First-principles data

## ZrPt2Se5Te (Cm)
HSE06 results
theoretical minimum vertical band gap: 1.016 eV

## Pb2NbN3 (C2/c)
r2SCAN-L results
theoretical minimum vertical band gap: 1.577 eV

## MoF6 (P-31m)
HSE06+D3 results
theoretical minimum vertical band gap: 6.111 eV

## LaYO2Te (I4mm), (001)-plane biaxial strain: -0.8%
r2SCAN+rVV10 results
theoretical minimum vertical band gap: 2.679 eV

## Ca2LaAsO6 (P21/c)
HSE06 results
theoretical minimum vertical band gap: 5.184 eV

## MgCd3Zn2Se6 (Cm), (001)-plane biaxial strain: -1%
AK13 results
theoretical minimum vertical band gap: 2.446 eV

## Cu2MoTe4 (I-42m)
GW (G0W0@HSE06) results
theoretical minimum vertical band gap: 1.020 eV

## LaTaN2O (Fmmm), +1.5% (100) biaxial strain, out-of-plane dimension fixed
B3PW91 results
theoretical minimum vertical band gap: 1.994 eV
measured: unstrained LaTaN2O (alloy, Imma): band gap 2.0 eV (optical measurement)

## NaLiWO4 (I-4)
evGW0@r2SCAN results
theoretical minimum vertical band gap: 7.986 eV

## CaLaAuSSe2 (Cmcm), at 6 GPa
HSE06 results
theoretical minimum vertical band gap: 1.976 eV

## CdBH5 (C2/c)
SOGGA results
theoretical minimum vertical band gap: 2.310 eV

## InGaO3 (C2/c)
HSE06 results
theoretical minimum vertical band gap: 3.335 eV
measured: InGaO3 (β-Ga2O3 type, C2/m): band gap 3.3 eV (approximate)

## Lu2O3 (Cmcm), -3% biaxial strain in the (010) plane, other dimensions held
r2SCAN+rVV10 results
theoretical minimum vertical band gap: 2.788 eV
measured: unstrained Lu2O3 (Ia-3): band gap 5.5 eV (optical edge)

## CdPb5O6, ultrathin sheet, with the lattice vectors of CdSn5O6
HSE06 results
theoretical minimum vertical band gap: 2.904 eV

## C8H6Te2 (P2_1/c)
PBEsol+D3(BJ) results
theoretical minimum vertical band gap: 2.190 eV

## LiHg2TlSe4 (I-42m), with the lattice vectors of LiHg2TlS4
LDA results
theoretical minimum vertical band gap: 0.164 eV

## ZrSn2S4Se2 (C2/m), +3% biaxial strain in the (001) plane
r2SCAN0 results
theoretical minimum vertical band gap: 1.919 eV

## Zn2HgSe3 (P1), with the lattice vectors of Zn2HgS3
HSE06 results
theoretical minimum vertical band gap: 1.623 eV
hole effective mass mh* harmonically averaged over directions: 0.552 m0

## CuH3NBr (P21)
PBEsol+D3(BJ) results
theoretical minimum vertical band gap: 1.304 eV

## Cd3Zn2SSe4 (R3m)
SCAN0 results
theoretical minimum vertical band gap: 2.500 eV

## Sb4TeSe3I4 (P3m1)
TPSSh results
theoretical minimum vertical band gap: 1.652 eV

## In4Ga2Se5S (P3m1), +1.2% [1-100] uniaxial strain
r2SCAN+D3(BJ) results
theoretical minimum vertical band gap: 0.784 eV

## Cd4SSe2Te (Pmm2), under 2 GPa pressure
PBEsol results
theoretical minimum vertical band gap: 0.390 eV

## Mg2Hg4SSe5 (P3m1), (0001)-plane biaxial strain: -1%
ωB97X results
theoretical minimum vertical band gap: 4.487 eV